formula; space group; case; observed; method; remark; result
(110)-oriented ordered ZnSn0.5Ge0.5N2 surface; I-4; terminated by ZnGeN2 over N, from the bulk band edges; -; HSE; -; VBM depth below vacuum 6.7 eV
gallium sulfide (Ga2S3); R-3m; -; Ga2S3 (Cc): volume 21.34 Å³/atom (294 K, diffraction); r²SCAN+rVV10; -; average volume per atom 19 Å³ per atom
nickel telluride (Ni2Te); P-3m1; -; -; r²SCAN+rVV10; -; E_form -0.1 eV/atom
Mo5SiB2; I4/mcm; (101) surface, ending in half a plane of Mo over B; -; r²SCAN; -; electron work function 4.3 eV
(10-11)-oriented Hf4C3N surface; R-3m; terminated by a half layer of N over Hf; -; r²SCAN; -; shift of the outer N atoms toward the vacuum, relative to the slab midplane -0.33 Å
manganese germanide (Mn2Ge); P63/mmc; dilute Ba dopant; -; r²SCAN; "it replaces Mn; with a chemical potential of -0.09 eV for the replaced atom"; solution energy relative to the elemental solute 3.28 eV
rock-salt MgO; -; O vacancy diffusion, ion charge: -2, path: the easiest; -; r²SCAN on a learned potential's paths; -; migration energy ΔE_m 2.32 eV
BaAl(BO3)F2; P-62c; B vacancy; -; r²SCAN with HSE06 band edges; -; "no. of unpaired electrons for defect charge +2 1; no. of unpaired electrons for defect charge +1 0.00; no. of unpaired electrons for defect charge -1 0.00; no. of unpaired electrons for defect charge -2 1; no. of unpaired electrons for defect charge -3 0.00"
4H-SiC; -; complex formed by an O dopant on a C site and an O dopant on a C site; -; r²SCAN; O_C–O_C(+4) may not be converged; metastable (3+/4+) transition level above the valence band 0.69 eV
strontium copper oxide (Sr3Cu2O5); Immm; (110) slab, terminated by a half layer of O over Sr3Cu2O3, from the bulk band edges; -; r²SCAN; -; electron affinity (EA) 3.6 eV
(101)-oriented orthorhombic Pd2Sn surface; -; terminated by Pd over Sn and 2 Pd; -; r²SCAN; -; electron work function 4.5 eV
monoclinic Cu2GeS3; Cc; Cu vacancy, 4a (0, 0.08, 0), allowed μ_i giving the lowest defect ΔH_f; -; r²SCAN with HSE06 band edges; -; "formation energy (charge 0, Fermi level at VBM) 0.81 eV; formation energy (charge -1, Fermi level at VBM) 0.87 eV"
(210)-oriented ordered In0.5Al0.5Cl2 surface; Pnma; terminated by Cl over Cl and Cl; -; r²SCAN+rVV10; -; specific surface energy 0.1 J/m²
rhombohedral LaAlO3; R-3c; Sr on La's site next to interstitial H; -; HSE; -; "total magnetic moment in charge state +1 1 μ_B; total magnetic moment in charge state 0 0 μ_B; total magnetic moment in charge state -2 0 μ_B"
MgSiP2; Pna21; P vacancy, 4a (0.1, 0.15, 0.4), allowed μ_i giving the lowest defect ΔH_f; -; r²SCAN with HSE06 band edges; further charges may be stable; "formation energy (charge +3, Fermi level at VBM) 0.73 eV; formation energy (charge +2, Fermi level at VBM) 1.15 eV; formation energy (charge +1, Fermi level at VBM) 1.65 eV; formation energy (charge 0, Fermi level at VBM) 2.83 eV; formation energy (charge -1, Fermi level at VBM) 4.41 eV"
La3CuSiS7; P63; La vacancy; -; r²SCAN with HSE06 band edges; further charges may be stable; luminescence band width at 300 K for capture of an electron by the defect with charge -2 0.34 eV
sodium hafnium fluoride (Na5Hf2F13); C2/m; native F interstitial; -; r²SCAN with HSE06 band edges; further charges may be stable; "no. of unpaired electrons for defect charge 0 1; no. of unpaired electrons for defect charge -1 0.00"
(10-11)-oriented trigonal LaF3 surface; -; terminated by F over a half layer of F, a half layer of F and La; -; r²SCAN; -; "occupied surface-state level above the bulk VBM 0.34 eV; isotropic part of the surface stress tensor (positive for tension) 0.7 N/m"
MgGe2O5; P-1; Ge vacancy, Wyckoff position 2i (0.31, 0.68, 0.76), at the chemical potential limit that most favours the defect; -; r²SCAN with HSE06 band edges; further charges may be stable; energy of defect formation with the Fermi level at the gap centre 5.84 eV
alpha-Al2O3; R-3c; complex formed by a Mg dopant on an Al site and an Al vacancy; -; HSE; "Mg_Al–v_Al(+2) can rearrange into a lower defect; the host may rearrange around Mg_Al–v_Al(+2); Mg_Al–v_Al can rearrange into a lower defect; shallow levels aren't counted"; highest charge state in which the defect is stable 2 e
magnesium zinc oxide (MgZn2O3); Imm2; (010) slab, terminated by ZnO over MgO; -; r²SCAN; -; specific surface energy 1.2 J/m²
bismuth indium telluride (BiInTe2); R-3m; (10-11) slab, terminated by In over Te and, on the other side, terminated by Te over Bi; -; r²SCAN+rVV10; -; "mean surface excess energy per unit area 0.45 J/m²; tensile surface stress averaged over both faces and all in-plane directions 0.5 N/m"
AgVO3·H2O; Pnma; -; -; r²SCAN+rVV10; -; calculated electronic band gap 2.1 eV
rutile GeO2; P42/mnm; F on O's site next to a vacancy of Ge; -; r²SCAN; "F_O–v_Ge can rearrange into a lower defect; v_Ge(-4) may not be converged; v_Ge can rearrange into a lower defect"; E_bind for F_O¹⁺ + V_Ge⁴⁻ ⇌ (F_O-V_Ge)³⁻ (positive means attraction) 2.69 eV